Ba2CaReO6 (I4/m): theory against experiment

Lattice constant c
- experiment: 8.375 Å (diffraction)
- experiment: 8.383 Å (20 K, powder X-ray diffraction)
- calculated, r2SCAN: 8.369 Å
- calculated, PBEsol: 8.315 Å

Volume
- experiment: 14.56 Å³/atom (diffraction)
- calculated, PET-OMat-S (machine-learned potential): 15.18 Å³/atom
- calculated, PBEsol: 14.36 Å³/atom
- calculated, SCAN+rVV10: 14.55 Å³/atom
- calculated, r2SCAN: 14.65 Å³/atom
- calculated, PBE: 14.99 Å³/atom
- calculated, PET-OMAD-S (machine-learned potential): 14.39 Å³/atom

Lattice constant a
- experiment: 5.896 Å (diffraction)
- experiment: 5.902 Å (20 K, powder X-ray diffraction)
- calculated, r2SCAN: 5.917 Å
- calculated, PBEsol: 5.878 Å